DFT results

## Tl2SeCl4Br2 [I4/mmm], +3% biaxial strain in the (001) plane, other dimensions held
SCAN results
hole eff. mass (directional harmonic avg.): 2.106 mₑ

## C32H30O8S2 [P-1, No. 2], at 0.5 gigapascals
rVV10 results
hole eff. mass (directional harmonic avg.): 5.256 mₑ

## C8H18N4O6 [P21/c, No. 14]
r2SCAN+rVV10 results
hole eff. mass (directional harmonic avg.): 6.102 mₑ

## CdK2SiTe4 [Fmm2, No. 42], biaxially strained by +2.25% in the (010) plane
r²SCAN results
hole eff. mass (directional harmonic avg.): 0.653 mₑ
strain energy: 4.636 meV atom⁻¹
mean in-plane normal stress in the tension-positive convention: 0.953 GPa

## MgCs2Br2Cl2 [I4/mmm, No. 139]
r²SCAN results
hole eff. mass (directional harmonic avg.): 1.951 mₑ

## AgBC4P4 [P-43m]
HSE03 results
remark: doubtful
hole eff. mass (directional harmonic avg.): 2.349 mₑ

## Pb6SSe3Te2 [P3m1, No. 156]
LDA results
remark: doubtful
hole eff. mass (directional harmonic avg.): 0.121 mₑ

## Al5Sb3Se3 [Pmm2], +2.4% uniaxial strain along [010]
HLE17 results
hole eff. mass (directional harmonic avg.): 0.328 mₑ

## Ag2Se [Pn-3m, No. 224]
LDA+SOC results
hole eff. mass (directional harmonic avg.): 0.737 mₑ
experiment: Ag2Se (P212121): hole mass = 0.54 m_e

## ZrS3 [Cmcm, No. 63], +1.5% strain along [001], no Poisson relaxation
rev-vdW-DF2 results
hole eff. mass (directional harmonic avg.): 2.041 mₑ
strain energy: 1.958 meV atom⁻¹
uniaxial stress (tension positive): 2.110 GPa
experiment: unstrained ZrS3 (P21/m): hole mass = 0.49 m_e (along a, nano-ARPES)

## NbTl2O3F [I4mm, No. 107]
r²SCAN results
remark: doubtful
hole eff. mass (directional harmonic avg.): 1.681 mₑ

## Al3YB2N6 [P3m1, No. 156], at 10 gigapascals
GLLB-SC results
hole eff. mass (directional harmonic avg.): 0.921 mₑ

## C4H8N2O2Se [P-1, No. 2], biaxially strained by -1% in the (010) plane
rVV10 results
remark: doubtful
hole eff. mass (directional harmonic avg.): 3.140 mₑ

## NiAs-type MgTe, -1% uniaxial deformation along [1-100]
LDA results
hole eff. mass (directional harmonic avg.): 0.288 mₑ
strain energy: 0.510 meV atom⁻¹
uniaxial stress (tension positive): -0.626 GPa

## Pb4CdS5 [I4/mmm, No. 139], -2% uniaxial deformation along [100]
r²SCAN results
hole eff. mass (directional harmonic avg.): 0.248 mₑ
strain energy: 2.150 meV atom⁻¹
uniaxial stress (tension positive): -1.278 GPa

## Al4BP5 [R3m]
r2SCAN+SOC results
hole eff. mass (directional harmonic avg.): 0.374 mₑ

## Zn5SrSe6 [C2/m, No. 12]
r²SCAN results
hole eff. mass (directional harmonic avg.): 0.832 mₑ

## MgSiAsP [C2], C2 order
LDA results
hole eff. mass (directional harmonic avg.): 0.289 mₑ

## C5H9NO6S [P-1, No. 2], +3% uniaxial deformation along [001]
LDA results
remark: doubtful
hole eff. mass (directional harmonic avg.): 6.967 mₑ

## spinel Ga2ZnO4 [Fd-3m, No. 227], +0.8% uniaxial deformation along [001]
PBEsol results
remark: doubtful
hole eff. mass (directional harmonic avg.): 1.617 mₑ

## Lu2Si2O7 [C2/m, No. 12], at 4.5 gigapascals
WC results
hole eff. mass (directional harmonic avg.): 2.551 mₑ

## CuBC4N4 [P-43m, No. 215]
LAK results
remark: doubtful
hole eff. mass (directional harmonic avg.): 4.205 mₑ

## Li3NaK8As4 [Imm2, No. 44], lattice fixed to that of K8NaLi3P4
r²SCAN results
hole eff. mass (directional harmonic avg.): 0.930 mₑ

## GaIn3Se4 [R3m, No. 160], biaxially strained by -1% in the (0001) plane
rev-vdW-DF2 results
hole eff. mass (directional harmonic avg.): 0.108 mₑ
strain energy: 1.475 meV atom⁻¹
mean in-plane normal stress in the tension-positive convention: -0.808 GPa